{"formula": "orthorhombic Co2Si", "xc": "BEEF-vdW", "spin moment of Co [μB]": 0.71}
{"formula": "Co3YB2", "sg": "#191", "xc": "r²SCAN", "spin moment of Co [μB]": 0.62}
{"formula": "spinel CoCr2O4", "sg": "Fd-3m", "xc": "r²SCAN", "spin moment of Co [μB]": 2.39, "spin moment of Cr [μB]": 2.42}
{"formula": "ε-CoSi", "xc": "vdW-DF-cx", "spin moment of Co [μB]": 0.00}
{"formula": "cattierite (CoS2)", "xc": "AM05", "spin moment of Co [μB]": 0.41, "lab value": "ordered moment 0.85 μB (for Co, neutron diffraction)"}
{"formula": "CoP", "sg": "Pnma", "xc": "revTPSS", "spin moment of Co [μB]": 0.00}